Relaxed structures from a DFT study of Be on Ti's site in BaTiO3 (R3m)

They can include metastable forms and reference structures, such as a clean host or a free molecule. Learned potentials proposed many of the starting structures, and made any amorphous part.

A periodic cell (Ba12BeO36Ti11), relaxed in r2SCAN with forces of up to 0.32 eV/Å left:
60
Lattice="-5.6797 6.5584 -4.6628 2.8399 8.198 4.6628 5.6797 6.5584 -4.6628" pbc="T T T"
Ba -0.052 9.859 -6.953
O 1.346 12.261 -6.955
O 0.004 14.652 -7.034
O -2.804 9.787 -6.925
O 2.86 9.823 -6.898
O 1.477 17.161 -6.928
Be -0.075 13.045 -6.453
Ti -2.913 8.249 -5.825
Ti 2.728 8.275 -5.768
O -0.505 12.722 -4.88
O 1.454 18.783 -4.684
Ba -0.034 6.537 -4.584
O 2.802 6.528 -4.624
O -4.195 8.989 -4.626
O 4.297 9.003 -4.612
O -1.306 9.119 -4.579
O 1.443 9.076 -4.615
Ba -2.848 11.449 -4.611
Ba 2.775 11.539 -4.589
O -1.376 13.917 -4.621
Ba -0.002 16.311 -4.62
O 2.933 16.439 -4.556
O -2.799 6.524 -4.531
O 1.683 14.041 -4.496
Ti -2.986 4.975 -3.441
Ti 2.828 5.006 -3.447
Ti 5.587 9.707 -3.41
Ti 2.808 14.826 -3.418
Ti -0.042 9.643 -3.238
O 4.289 5.717 -2.518
O 1.406 10.654 -2.36
Ba -0.013 3.27 -2.296
O 1.476 5.686 -2.308
O -1.344 10.636 -2.299
O 4.317 10.574 -2.316
O -2.799 13.06 -2.279
Ba 0.018 13.138 -2.279
Ba 5.657 13.088 -2.251
O -1.402 5.732 -2.217
O 0.037 8.149 -2.246
Ba -2.896 8.151 -2.218
Ba 2.867 8.159 -2.242
O 2.906 13.063 -2.21
O -1.348 15.567 -2.234
O 1.501 15.574 -2.218
O 4.347 15.612 -2.222
Ti -2.93 11.465 -1.141
Ti 2.834 11.551 -1.071
Ti -0.097 6.446 -1.011
O 0.011 4.893 0.044
O 1.482 12.228 0.036
O 4.265 12.209 0.037
O 1.46 7.331 0.078
O -1.293 7.354 0.082
O 2.888 9.709 0.057
Ba -0.002 9.862 0.092
O -1.357 12.321 0.081
Ti 2.707 8.187 1.213
O 1.473 8.974 2.355
Ba 2.816 8.186 4.595

A periodic cell (Ba12BeO36Ti11, charge +2), relaxed in r2SCAN with forces of up to 0.25 eV/Å left:
60
Lattice="-5.6797 6.5584 -4.6628 2.8399 8.198 4.6628 5.6797 6.5584 -4.6628" pbc="T T T"
O -0.003 14.661 -7.11
Ba -0.037 9.841 -6.959
O -1.361 12.269 -7.044
O 1.36 12.267 -7.009
O -2.799 9.783 -6.929
O 2.822 9.792 -6.897
O 1.439 17.152 -6.944
Be -0.008 13.091 -6.634
Ti -2.914 8.268 -5.82
Ti 2.803 8.341 -5.685
O 0.027 13.099 -4.914
O 4.244 9.006 -4.651
O 1.467 18.783 -4.659
Ba -0.028 6.533 -4.557
O 2.836 6.52 -4.604
O -4.197 8.991 -4.648
O 1.428 9.042 -4.609
O -1.318 9.096 -4.582
Ba -2.836 11.46 -4.609
Ba 2.798 11.492 -4.572
O -1.209 13.837 -4.614
O 1.246 13.908 -4.64
O 4.28 13.864 -4.592
O 2.838 16.27 -4.566
Ba -0.002 16.393 -4.6
O -2.808 6.488 -4.547
Ti -2.972 4.959 -3.464
Ti 2.846 5.033 -3.423
Ti 5.647 9.769 -3.369
Ti 2.905 14.867 -3.273
Ti -0.046 9.614 -3.219
O 1.375 10.642 -2.364
Ba -0.003 3.298 -2.288
O 1.49 5.689 -2.299
Ba -2.899 8.159 -2.254
O -1.368 10.631 -2.309
O 4.313 10.573 -2.323
O -2.812 13.041 -2.256
O 2.844 13.063 -2.266
Ba 5.663 13.079 -2.254
O 4.257 15.545 -2.25
O -1.374 15.558 -2.255
O -1.401 5.716 -2.207
O 0.016 8.133 -2.21
Ba 2.871 8.173 -2.223
Ba 0.001 13.114 -2.166
O 1.479 15.524 -2.243
Ti -2.92 11.506 -1.149
Ti 2.827 11.553 -1.062
Ti -0.121 6.436 -1.011
O 0.028 4.893 0.049
O 1.464 12.222 0.043
O 4.243 12.239 0.017
O 1.52 7.34 0.1
O 2.878 9.74 0.066
Ba -0.02 9.844 0.086
O -1.393 12.258 0.083
Ti 2.692 8.271 1.257
O 1.439 8.986 2.353
Ba 2.827 8.195 4.568

A periodic cell (Ba12BeO36Ti11, charge +1, atomic moments summing to 0.9 μB), relaxed in r2SCAN with forces of up to 0.32 eV/Å left:
60
Lattice="-5.6797 6.5584 -4.6628 2.8399 8.198 4.6628 5.6797 6.5584 -4.6628" pbc="T T T"
O -1.381 12.261 -7.096
O 0.003 14.657 -7.051
Ba -0.043 9.829 -6.972
O 1.349 12.267 -6.961
O -2.807 9.781 -6.925
O 2.845 9.82 -6.893
O 1.477 17.167 -6.924
Be -0.034 13.083 -6.569
Ti -2.914 8.247 -5.825
Ti 2.721 8.286 -5.769
O -0.416 12.924 -4.917
O -1.362 13.891 -4.685
O 1.463 18.792 -4.674
Ba -0.027 6.536 -4.584
O 2.824 6.522 -4.601
O -4.2 8.975 -4.647
O 4.289 8.999 -4.613
O -1.314 9.112 -4.58
O 1.432 9.071 -4.609
Ba -2.888 11.414 -4.6
Ba 2.798 11.513 -4.584
Ba 0.019 16.344 -4.625
O 2.915 16.401 -4.573
O -2.799 6.512 -4.54
O 1.64 13.978 -4.468
Ti -2.975 4.966 -3.447
Ti 2.819 5.007 -3.443
Ti 5.577 9.721 -3.422
Ti 2.805 14.826 -3.408
Ti -0.046 9.628 -3.238
O 1.397 10.654 -2.35
Ba -0.018 3.284 -2.292
O 1.478 5.688 -2.295
Ba 2.841 8.178 -2.275
O 4.322 10.567 -2.308
O -1.343 10.651 -2.321
O -2.789 13.07 -2.282
Ba 5.653 13.075 -2.258
O -1.353 15.546 -2.265
O -1.401 5.733 -2.205
O 0.02 8.148 -2.231
Ba -2.907 8.152 -2.236
Ba 0.029 13.124 -2.196
O 2.9 13.057 -2.196
O 1.494 15.557 -2.231
O 4.33 15.593 -2.212
Ti -2.934 11.475 -1.148
Ti 2.834 11.543 -1.07
Ti -0.099 6.437 -1.014
O 1.483 12.225 0.046
O 0.022 4.89 0.053
O -1.301 7.347 0.083
O 1.508 7.332 0.084
O 2.893 9.714 0.07
Ba -0.012 9.857 0.084
O 4.273 12.214 0.053
O -1.358 12.307 0.09
Ti 2.682 8.231 1.26
O 1.448 8.987 2.367
Ba 2.821 8.18 4.586

A periodic cell (Ba26BeO78Ti25, charge -2), relaxed in r2SCAN with forces of up to 0.14 eV/Å left:
130
Lattice="-2.8399 11.4772 -4.6628 -8.5196 -1.6396 -9.3255 -5.6797 6.5584 9.3255" pbc="T T T"
O -9.997 9.05 -11.706
O -9.921 4.106 -11.564
Be -11.357 9.83 -11.351
Ba -8.627 8.247 -9.357
O -8.511 3.226 -9.235
O -9.944 5.685 -9.223
O -7.065 10.681 -9.228
O -11.361 8.022 -9.138
O -12.925 10.73 -9.142
O -9.802 10.735 -9.144
Ti -8.512 1.555 -8.235
Ti -11.357 6.504 -8.22
Ti -8.49 11.495 -8.225
Ba -11.357 9.831 -7.091
O -8.516 -0.078 -7.047
Ba -8.52 4.884 -6.992
Ba -5.686 9.831 -6.993
O -9.963 2.428 -6.895
O -7.077 2.441 -6.897
O -11.355 4.848 -6.862
O -5.698 4.879 -6.897
O -9.899 7.364 -6.869
O -7.117 7.379 -6.902
O -8.493 9.806 -6.878
O -12.769 12.329 -6.873
O -9.954 12.33 -6.87
Ti -11.359 3.228 -5.894
Ti -5.685 3.251 -5.901
Ti -8.502 8.191 -5.905
Ti -11.369 13.119 -5.897
Ba -8.518 1.511 -4.693
Ba -11.348 6.544 -4.655
Ba -5.686 6.558 -4.656
O -5.645 1.661 -4.565
O -9.904 4.086 -4.561
O -7.12 4.092 -4.567
O -4.233 4.129 -4.567
O -8.507 6.514 -4.559
O -12.753 9.029 -4.573
O -9.959 9.028 -4.574
O -7.063 9.024 -4.56
O -4.278 9.017 -4.603
O -11.358 11.448 -4.57
Ba -14.203 11.49 -4.645
Ba -8.508 11.47 -4.645
O -5.678 11.455 -4.603
O -15.605 13.946 -4.604
O -9.917 13.944 -4.552
O -12.807 13.955 -4.558
Ti -8.513 4.888 -3.578
Ti -2.84 4.928 -3.571
Ti -11.353 9.834 -3.591
Ti -5.615 9.872 -3.572
Ti -14.266 14.789 -3.574
O -4.196 10.683 -2.378
Ba -11.356 3.277 -2.327
Ba -5.683 3.285 -2.321
O -12.741 5.759 -2.267
Ba -14.191 8.209 -2.331
O -11.344 8.176 -2.25
Ba -8.494 8.196 -2.343
Ba -2.834 8.242 -2.3
Ba -11.38 13.117 -2.333
Ba -5.636 13.073 -2.304
O -4.224 0.853 -2.212
O -8.517 3.258 -2.232
O -2.845 3.264 -2.238
O -7.063 5.748 -2.228
O -4.277 5.747 -2.231
O -9.948 5.752 -2.243
O -5.656 8.175 -2.228
O -12.806 10.672 -2.238
O -9.91 10.662 -2.237
O -7.108 10.675 -2.229
O -14.22 13.092 -2.228
O -8.526 13.086 -2.232
O -12.78 15.601 -2.233
Ti -11.343 6.56 -1.258
Ti -2.832 1.646 -1.245
Ti -5.656 6.561 -1.235
Ti -14.218 11.468 -1.224
Ti -8.511 11.475 -1.237
Ba -8.521 4.905 0.007
Ba -2.827 4.898 0.011
Ba -11.372 9.831 -0.004
Ba -5.579 9.887 -0.032
Ba -8.543 14.749 0.001
O -4.276 2.466 0.109
O -1.403 2.464 0.056
O -11.349 4.902 0.054
O -5.686 4.872 0.105
O -4.262 7.325 0.106
O -12.784 7.382 0.052
O -9.913 7.39 0.089
O -7.121 7.394 0.092
O -8.517 9.808 0.089
O -12.777 12.309 0.094
O -9.994 12.303 0.094
O -7.144 12.309 0.101
O -11.383 14.727 0.091
O -5.722 14.766 0.105
Ti -5.678 3.262 1.097
Ti -8.51 8.2 1.078
Ti -11.391 13.115 1.082
Ti -5.722 13.12 1.105
Ba -5.686 6.541 2.334
Ba -8.543 11.468 2.335
O -7.138 4.105 2.436
O -4.245 4.091 2.431
Ba -11.399 6.532 2.354
O -8.521 6.532 2.417
O -9.964 9.031 2.42
O -7.084 9.029 2.423
O -9.932 13.94 2.419
O -8.531 16.362 2.396
O -4.298 9.005 2.453
O -5.707 11.449 2.451
O -7.154 13.945 2.453
Ti -8.549 4.926 3.421
Ti -5.682 9.833 3.411
Ti -8.539 14.748 3.418
O -7.071 5.752 4.744
Ba -8.517 8.206 4.658
O -4.289 5.753 4.751
O -5.689 8.176 4.753
O -7.127 10.673 4.768
O -8.529 13.103 4.768
Ti -5.679 6.554 5.719
O -7.127 7.399 7.059
Ba -5.675 6.556 9.18

A periodic cell (Ba26BeO78Ti25), relaxed in r2SCAN:
130
Lattice="-2.8399 11.4772 -4.6628 -8.5196 -1.6396 -9.3255 -5.6797 6.5584 9.3255" pbc="T T T"
O -10.068 9.018 -11.573
O -9.955 4.156 -11.497
Be -11.446 9.829 -11.085
O -11.923 9.528 -9.509
Ba -8.605 8.285 -9.268
O -8.577 3.313 -9.175
O -10.047 5.886 -9.17
O -12.834 10.664 -9.217
O -14.207 13.093 -9.19
O -9.745 10.816 -9.083
Ti -8.55 1.554 -8.143
Ti -8.473 11.559 -8.141
Ti -11.374 6.367 -7.918
O -8.577 -0.045 -6.975
Ba -8.525 4.91 -6.924
O -7.173 7.4 -6.865
O -12.804 7.462 -6.876
O -10.039 7.462 -6.939
Ba -11.344 9.918 -6.935
Ba -5.704 9.879 -6.939
O -9.999 2.477 -6.82
O -7.114 2.467 -6.832
O -11.386 4.917 -6.843
O -5.731 4.909 -6.84
O -8.511 9.851 -6.825
O -12.788 12.34 -6.842
O -9.977 12.387 -6.798
Ti -5.72 3.259 -5.835
Ti -8.472 8.281 -5.808
Ti -11.418 13.172 -5.833
Ti -11.378 3.126 -5.734
Ba -8.517 1.544 -4.604
Ba -11.367 6.597 -4.562
Ba -5.733 6.573 -4.598
O -7.171 8.996 -4.569
O -4.318 9.001 -4.604
Ba -14.23 11.527 -4.555
Ba -8.546 11.526 -4.592
O -5.749 11.455 -4.573
O -4.209 -0.749 -4.503
O -5.648 1.727 -4.506
O -9.96 4.106 -4.506
O -7.163 4.125 -4.511
O -4.25 4.173 -4.507
O -8.583 6.525 -4.528
O -12.784 9.072 -4.514
O -10.004 9.062 -4.521
O -11.39 11.485 -4.5
O -15.646 13.955 -4.543
O -12.846 13.98 -4.508
O -9.948 14.004 -4.488
Ti -8.565 4.908 -3.533
Ti -2.87 4.954 -3.508
Ti -11.383 9.874 -3.526
Ti -5.662 9.941 -3.464
Ti -14.336 14.798 -3.468
O -4.286 10.67 -2.464
Ba -5.71 3.33 -2.258
Ba -14.218 8.242 -2.261
Ba -8.546 8.219 -2.285
Ba -5.7 13.101 -2.257
Ba -11.428 13.169 -2.27
O -4.236 0.91 -2.15
Ba -11.393 3.299 -2.227
O -8.56 3.297 -2.176
O -2.858 3.308 -2.187
O -12.779 5.781 -2.2
O -9.995 5.773 -2.174
O -7.098 5.786 -2.169
O -4.306 5.795 -2.162
O -11.382 8.197 -2.181
O -5.713 8.201 -2.196
Ba -2.883 8.223 -2.242
O -12.843 10.708 -2.172
O -9.951 10.695 -2.176
O -7.148 10.686 -2.205
O -14.248 13.131 -2.166
O -8.554 13.109 -2.164
O -12.81 15.64 -2.161
Ti -2.844 1.691 -1.192
Ti -11.384 6.579 -1.19
Ti -5.722 6.598 -1.186
Ti -14.232 11.477 -1.156
Ti -8.582 11.505 -1.182
Ba -0.022 0.032 -0.019
O -1.445 2.501 0.128
Ba -8.577 4.935 0.077
Ba -2.86 4.922 0.068
O -12.836 7.429 0.125
O -8.56 9.832 0.148
Ba -11.419 9.854 0.07
Ba -5.733 9.863 0.053
O -10.011 12.321 0.14
Ba -8.601 14.773 0.074
O -4.309 2.515 0.173
O -11.412 4.921 0.151
O -5.694 4.945 0.177
O -9.96 7.412 0.154
O -7.162 7.423 0.151
O -4.245 7.536 0.169
O -12.808 12.339 0.152
O -7.127 12.333 0.172
O -11.415 14.754 0.159
Ti -8.58 8.21 1.137
Ti -11.424 13.131 1.14
Ti -5.721 3.317 1.154
Ti -5.86 13.111 1.324
Ba -11.453 6.538 2.43
Ba -5.743 6.565 2.394
Ba -8.607 11.477 2.409
O -7.108 13.919 2.441
O -7.155 4.141 2.497
O -4.26 4.131 2.521
O -8.548 6.572 2.474
O -9.994 9.052 2.475
O -7.077 9.081 2.488
O -5.699 11.508 2.47
O -9.936 13.953 2.469
O -8.538 16.366 2.466
Ti -8.588 4.964 3.485
Ti -5.7 9.854 3.496
Ti -8.658 14.814 3.549
Ba -8.531 8.243 4.717
O -7.068 5.791 4.808
O -4.289 5.768 4.818
O -5.675 8.215 4.78
O -7.134 10.712 4.809
O -8.541 13.138 4.816
Ti -5.688 6.585 5.784
O -7.135 7.436 7.123

A periodic cell (Ba26BeO78Ti25, charge +2), relaxed in r2SCAN with forces of up to 0.11 eV/Å left:
130
Lattice="-2.8399 11.4772 -4.6628 -8.5196 -1.6396 -9.3255 -5.6797 6.5584 9.3255" pbc="T T T"
O -10.016 9.037 -11.644
O -9.935 4.139 -11.492
Be -11.376 9.874 -11.269
O -11.389 9.858 -9.534
O -8.553 3.301 -9.162
O -10.005 5.861 -9.163
Ba -8.541 8.243 -9.237
O -12.609 10.619 -9.222
O -10.159 10.603 -9.224
O -7.208 10.682 -9.156
O -14.174 13.118 -9.165
Ti -8.445 1.611 -8.113
Ti -11.342 6.366 -7.901
Ti -8.41 11.627 -7.944
O -8.544 -0.038 -7.055
O -7.12 2.462 -6.851
Ba -8.503 4.925 -6.909
O -7.143 7.411 -6.852
O -12.783 7.475 -6.881
O -10.016 7.458 -6.929
Ba -5.691 9.883 -6.926
O -9.99 2.483 -6.808
O -11.37 4.921 -6.828
O -5.705 4.896 -6.819
O -8.542 9.848 -6.835
Ba -11.349 9.893 -6.776
O -12.769 12.325 -6.848
O -9.939 12.307 -6.842
Ti -5.682 3.305 -5.816
Ti -8.449 8.279 -5.778
Ti -11.436 13.199 -5.779
Ti -11.358 3.133 -5.734
Ba -8.506 1.643 -4.565
Ba -11.352 6.598 -4.553
Ba -5.709 6.588 -4.578
O -7.129 9.025 -4.562
O -4.273 9.026 -4.566
O -12.758 13.946 -4.553
O -5.731 1.605 -4.493
O -9.934 4.132 -4.49
O -7.141 4.133 -4.503
O -4.263 4.132 -4.502
O -8.548 6.546 -4.523
O -12.757 9.067 -4.482
O -9.968 9.054 -4.49
Ba -14.21 11.528 -4.521
O -11.356 11.469 -4.48
Ba -8.53 11.525 -4.539
O -5.705 11.455 -4.532
O -15.599 13.953 -4.546
O -9.905 13.986 -4.494
Ti -8.545 4.937 -3.52
Ti -2.861 4.958 -3.501
Ti -11.368 9.863 -3.482
Ti -14.33 14.834 -3.453
Ti -5.647 9.969 -3.414
Ba -8.51 8.231 -2.267
Ba -14.192 8.252 -2.26
O -4.22 10.674 -2.331
Ba -11.397 13.163 -2.261
O -4.287 0.854 -2.197
Ba -11.378 3.329 -2.224
O -8.523 3.276 -2.177
Ba -5.704 3.343 -2.236
O -2.87 3.288 -2.18
O -12.751 5.8 -2.194
O -9.961 5.785 -2.17
O -7.068 5.796 -2.157
O -4.281 5.789 -2.158
O -11.345 8.209 -2.165
O -5.678 8.208 -2.18
Ba -2.851 8.212 -2.236
O -12.806 10.702 -2.155
O -7.084 10.682 -2.19
O -14.22 13.122 -2.158
Ba -5.654 13.121 -2.22
O -12.788 15.62 -2.173
O -9.895 10.705 -2.147
O -8.511 13.106 -2.141
Ti -11.347 6.595 -1.183
Ti -5.691 6.609 -1.178
Ti -8.55 11.517 -1.151
Ti -2.749 1.765 -1.102
Ti -14.219 11.481 -1.148
O -1.457 2.498 0.085
O -11.365 4.911 0.141
Ba -8.541 4.944 0.08
Ba -2.835 4.937 0.089
O -12.806 7.448 0.118
Ba -11.369 9.872 0.083
Ba -5.691 9.873 0.086
Ba -8.57 14.783 0.086
O -4.281 2.493 0.171
O -5.663 4.933 0.189
O -9.926 7.423 0.169
O -7.128 7.427 0.172
O -4.204 7.548 0.17
O -8.501 9.842 0.175
O -12.761 12.339 0.17
O -9.944 12.333 0.164
O -6.984 12.339 0.181
O -11.388 14.755 0.171
Ti -8.538 8.217 1.147
Ti -11.389 13.15 1.149
Ti -5.685 3.314 1.162
Ti -5.837 13.182 1.411
Ba -5.717 6.568 2.403
Ba -8.566 11.49 2.422
O -7.146 4.14 2.505
O -4.242 4.128 2.528
Ba -11.397 6.565 2.451
O -8.537 6.565 2.501
O -9.987 9.057 2.509
O -7.063 9.081 2.502
O -5.67 11.518 2.495
O -7.096 13.939 2.462
O -9.922 13.962 2.496
O -8.53 16.372 2.472
Ti -8.567 4.952 3.48
Ti -5.699 9.854 3.512
Ti -8.66 14.848 3.572
Ba -8.528 8.234 4.738
O -7.096 5.797 4.823
O -4.301 5.778 4.827
O -5.671 8.218 4.784
O -7.128 10.704 4.817
O -8.532 13.12 4.832
Ti -5.688 6.592 5.776
O -7.154 7.439 7.132
Ba -5.678 6.609 9.253

A periodic cell (Ba26BeO78Ti25, charge +1, atomic moments summing to 0.9 μB), relaxed in r2SCAN with forces of up to 0.11 eV/Å left:
130
Lattice="-2.8399 11.4772 -4.6628 -8.5196 -1.6396 -9.3255 -5.6797 6.5584 9.3255" pbc="T T T"
O -10.029 9.015 -11.622
O -9.927 4.133 -11.522
Be -11.384 9.842 -11.244
O -11.839 9.663 -9.593
Ba -8.557 8.256 -9.295
O -12.749 10.633 -9.306
O -8.549 3.292 -9.199
O -10.005 5.869 -9.194
O -7.057 10.698 -9.19
O -14.175 13.084 -9.211
O -9.78 10.74 -9.065
Ti -8.533 1.555 -8.185
Ti -8.469 11.533 -8.161
Ti -11.345 6.344 -7.941
O -8.541 -0.058 -7.034
O -9.99 7.448 -6.953
Ba -5.69 9.864 -6.963
O -9.971 2.456 -6.852
O -7.081 2.455 -6.866
O -11.358 4.9 -6.868
Ba -8.499 4.894 -6.948
O -5.695 4.888 -6.866
O -7.134 7.385 -6.885
O -12.758 7.46 -6.92
Ba -11.312 9.889 -6.868
O -12.767 12.296 -6.906
O -8.483 9.826 -6.83
O -9.959 12.363 -6.819
Ti -5.7 3.256 -5.866
Ti -11.39 13.161 -5.853
Ti -11.358 3.109 -5.755
Ti -8.457 8.251 -5.834
Ba -8.48 1.576 -4.635
O -8.545 6.516 -4.555
Ba -11.344 6.575 -4.587
Ba -5.707 6.555 -4.618
O -7.114 8.99 -4.57
O -4.278 8.991 -4.616
O -5.705 11.435 -4.579
Ba -14.204 11.506 -4.561
Ba -8.527 11.508 -4.608
O -15.616 13.939 -4.573
O -12.818 13.949 -4.552
O -5.647 1.674 -4.531
O -9.927 4.098 -4.533
O -7.136 4.107 -4.539
O -4.225 4.145 -4.535
O -12.756 9.048 -4.531
O -9.972 9.043 -4.535
O -11.368 11.458 -4.524
O -9.928 13.982 -4.52
Ti -8.548 4.907 -3.551
Ti -2.851 4.94 -3.54
Ti -11.367 9.85 -3.531
Ti -5.685 9.931 -3.467
Ti -14.311 14.787 -3.506
O -4.239 10.649 -2.427
Ba -11.37 3.297 -2.257
Ba -5.691 3.312 -2.291
Ba -14.197 8.224 -2.287
Ba -8.524 8.201 -2.303
Ba -2.856 8.204 -2.27
Ba -11.406 13.148 -2.297
Ba -5.687 13.101 -2.301
O -4.229 0.875 -2.179
O -8.537 3.267 -2.206
O -2.842 3.284 -2.217
O -12.749 5.768 -2.233
O -9.964 5.756 -2.208
O -7.07 5.768 -2.194
O -4.275 5.772 -2.193
O -11.352 8.183 -2.208
O -5.68 8.18 -2.21
O -12.812 10.69 -2.195
O -9.915 10.68 -2.196
O -7.101 10.66 -2.232
O -14.221 13.113 -2.192
O -8.524 13.087 -2.187
O -12.78 15.617 -2.195
Ti -2.835 1.685 -1.222
Ti -11.372 6.569 -1.21
Ti -5.697 6.578 -1.214
Ti -14.214 11.466 -1.181
Ti -8.577 11.499 -1.19
Ba -8.552 4.921 0.046
Ba -2.838 4.909 0.044
Ba -11.395 9.836 0.045
O -4.284 2.492 0.138
O -1.42 2.489 0.085
O -11.38 4.899 0.113
O -12.805 7.412 0.084
O -9.933 7.394 0.128
O -7.133 7.402 0.131
O -4.203 7.524 0.144
O -8.52 9.815 0.128
Ba -5.75 9.808 0.052
O -12.764 12.324 0.132
O -9.95 12.301 0.114
O -7.026 12.315 0.144
O -11.383 14.732 0.133
Ba -8.576 14.761 0.051
O -5.668 4.922 0.151
Ti -5.7 3.302 1.126
Ti -8.566 8.188 1.119
Ti -11.397 13.126 1.126
Ti -5.858 13.142 1.369
Ba -11.424 6.528 2.4
Ba -5.716 6.547 2.372
Ba -8.579 11.46 2.389
O -5.658 11.497 2.441
O -9.914 13.938 2.448
O -7.097 13.915 2.432
O -8.521 16.352 2.435
O -7.13 4.119 2.468
O -4.234 4.112 2.494
O -8.525 6.554 2.452
O -9.964 9.033 2.453
O -7.047 9.065 2.464
Ti -8.565 4.946 3.454
Ti -5.684 9.834 3.478
Ti -8.661 14.818 3.546
Ba -8.519 8.22 4.694
O -5.652 8.2 4.747
O -4.269 5.749 4.789
O -7.054 5.774 4.779
O -7.101 10.689 4.774
O -8.518 13.115 4.793
Ti -5.677 6.567 5.755
O -7.119 7.416 7.087
Ba -5.688 6.579 9.24

A periodic cell (Ba12BeO36Ti11), relaxed in r2SCAN with forces of up to 0.27 eV/Å left:
60
Lattice="-5.6797 6.5584 -4.6628 2.8399 8.198 4.6628 5.6797 6.5584 -4.6628" pbc="T T T"
Ba 0.006 13.114 -9.31
Ba 0.004 9.845 -6.94
O 2.806 9.848 -6.912
O -2.805 9.861 -6.905
O 1.459 17.298 -6.924
O -0.718 12.449 -6.756
O 0.812 12.432 -6.784
Be -0.003 13.684 -5.744
Ba -2.744 11.489 -4.665
Ba 2.727 11.489 -4.694
O -1.436 8.947 -4.565
O 1.422 8.951 -4.566
O -4.272 9.052 -4.582
O 4.275 9.051 -4.582
O 4.196 13.933 -4.583
O -1.379 14.026 -4.624
O 1.366 14.021 -4.622
O -2.871 6.491 -4.534
O 2.872 6.509 -4.53
O 2.818 16.384 -4.539
O -0.005 11.283 -4.365
Ti 2.777 14.741 -3.603
Ti -0.001 9.733 -3.522
Ti 5.67 9.772 -3.512
Ba -0.013 13.097 -2.391
Ba 5.688 13.131 -2.369
Ba -0.005 3.239 -2.279
O -1.458 5.707 -2.252
O 1.47 5.72 -2.253
Ba -2.88 8.162 -2.311
Ba 2.879 8.15 -2.317
O 4.221 10.727 -2.292
O -2.793 13.108 -2.252
O 2.781 13.08 -2.274
O -0.001 8.097 -2.205
O 5.683 8.406 -2.215
O -1.476 10.604 -2.182
O 1.462 10.575 -2.208
O -1.386 15.612 -2.238
O 1.381 15.582 -2.226
O 4.285 15.573 -2.228
Ti 2.826 11.429 -1.298
Ti -0.015 6.462 -1.206
Ti -2.834 11.467 -1.237
Ti 0.006 16.394 -1.207
Ti 5.66 16.38 -1.231
O 0.003 4.953 0.045
Ba -0.014 9.77 0.013
Ba 5.689 9.892 0.029
Ba 2.83 14.75 -0.011
O 1.481 7.385 0.088
O 2.858 9.837 0.093
O -1.394 12.292 0.106
O 1.413 12.275 0.05
O 4.249 12.303 0.05
O 7.069 12.329 0.114
Ti 0.085 13.01 1.009
Ti 5.569 13.041 1.022
Ti 2.893 8.196 1.057
O 1.387 9.049 2.425

A periodic cell (Ba12BeO36Ti11, charge +2), relaxed in r2SCAN with forces of up to 0.26 eV/Å left:
60
Lattice="-5.6797 6.5584 -4.6628 2.8399 8.198 4.6628 5.6797 6.5584 -4.6628" pbc="T T T"
O -2.828 9.826 -6.931
O 2.827 9.894 -6.934
O 1.469 17.217 -6.91
Be -0.64 13.485 -6.059
O 0.593 12.478 -5.468
Ba 0.043 6.55 -4.651
Ba -2.855 11.447 -4.655
O -0.026 11.573 -4.664
O 2.832 6.562 -4.637
O -4.29 9.016 -4.574
O 4.281 9.024 -4.615
O -1.407 9.075 -4.607
O 1.382 9.05 -4.616
Ba 2.945 11.417 -4.58
O 4.308 13.952 -4.587
O 1.547 14.12 -4.619
Ba 0.054 16.374 -4.644
O 2.865 16.399 -4.615
O -2.87 6.501 -4.512
Ti 2.958 4.993 -3.532
Ti 5.699 9.665 -3.485
Ti 0.072 9.672 -3.399
Ti 3.009 14.674 -3.436
Ba 2.758 8.222 -2.364
Ba 0.047 13.151 -2.374
O -1.475 5.729 -2.256
O 1.366 5.755 -2.281
O 4.205 5.816 -2.327
O 5.616 8.144 -2.327
Ba -2.834 8.171 -2.291
O -0.013 8.208 -2.307
O -1.418 10.709 -2.285
O 1.394 10.663 -2.342
O 4.266 10.651 -2.289
O -2.806 13.129 -2.319
O 2.876 13.143 -2.32
Ba 5.751 13.081 -2.307
O -1.37 15.574 -2.297
O 4.303 15.6 -2.278
Ba 2.856 18.008 -2.339
O 1.429 15.606 -2.216
Ti -2.793 11.418 -1.234
Ti 0.066 16.427 -1.241
Ti 5.74 16.395 -1.233
Ti 0.029 6.408 -1.128
Ti 2.998 11.401 -1.133
O 4.195 7.422 -0.068
Ba -2.8 14.734 -0.053
O 0.017 4.934 0.024
Ba 0.037 9.803 -0.001
O 2.839 9.857 0.01
O 1.455 12.288 -0.001
O 4.25 12.28 -0.001
O 1.443 7.393 0.053
O -1.392 12.322 0.126
O 7.083 12.341 0.075
Ti 0.193 13.012 1.028
Ti 2.891 8.117 1.09
Ba 2.913 11.433 2.344
O 1.399 9.068 2.392
